DFT results

[DFT (r2SCAN)] RbF (Pm-3m) (remark: without LO-TO splitting): ω_max(Γ) = 131 1/cm [experiment: RbF (Fm-3m): highest zone-centre phonon 156 cm⁻¹ (far-infrared reflection)]
[DFT (r2SCAN)] BaBiO(AsO4) (P-1) (remark: without LO-TO splitting): ω_max(Γ) = 848 1/cm
[DFT (r2SCAN)] monoclinic Ca3MoO6 (P2_1/c, monoclinic) (remark: without LO-TO splitting): ω_max(Γ) = 780 1/cm
[r2SCAN+U] monoclinic NaFeZr2F11 (C2/m, monoclinic) (remark: has imaginary modes; without LO-TO splitting): ω_max(Γ) = 627 1/cm
[DFT (r2SCAN)] cubic Ag2Mg2F7 (Fd-3m, cubic) (remark: has imaginary modes; without LO-TO splitting): ω_max(Γ) = 521 1/cm
[r2SCAN+rVV10] triclinic AgBSe2 (P-1, triclinic) (remark: without LO-TO splitting): ω_max(Γ) = 849 1/cm
[r2SCAN+U] tetragonal BiCrGeO6 (P4_2nm, tetragonal) (remark: without LO-TO splitting): ω_max(Γ) = 758 1/cm
[r2SCAN+rVV10] rhombohedral GeSb2Te4 (R3m, rhombohedral) (remark: without LO-TO splitting): ω_max(Γ) = 183 1/cm [experiment: GeSb2Te4 (alloy, R-3m): highest zone-centre phonon 172.5 cm⁻¹ (film, Raman scattering at 633 nm)]
[DFT (r2SCAN)] tetragonal Nb2FeNiSn2 (I-42d, tetragonal) (remark: without LO-TO splitting): ω_max(Γ) = 289 1/cm
[r2SCAN+rVV10] monoclinic C8H8K2O8Zn (C2/c, monoclinic) (remark: without LO-TO splitting): ω_max(Γ) = 3089 1/cm
[PBEsol+U] rhombohedral Sr3MgIrO6 (R-3c, rhombohedral) (remark: without LO-TO splitting): ω_max(Γ) = 648 1/cm
[r2SCAN+rVV10] C9H6N12S4Zn4 (R3m) (remark: without LO-TO splitting): ω_max(Γ) = 3251 1/cm
[DFT (r2SCAN)] GaNbO4 (Pnc2) (remark: without LO-TO splitting): ω_max(Γ) = 854 1/cm
[r2SCAN+rVV10] tetragonal Sr4SeS3 (P4/mmm, tetragonal) (remark: without LO-TO splitting): ω_max(Γ) = 247 1/cm
[DFT (r2SCAN)] Na2MgB4N4H20 (I41/a) (remark: has imaginary modes; without LO-TO splitting): ω_max(Γ) = 3508 1/cm
[DFT (r2SCAN)] cubic Co4SnSe8 (F-43m, cubic) (remark: without LO-TO splitting): ω_max(Γ) = 293 1/cm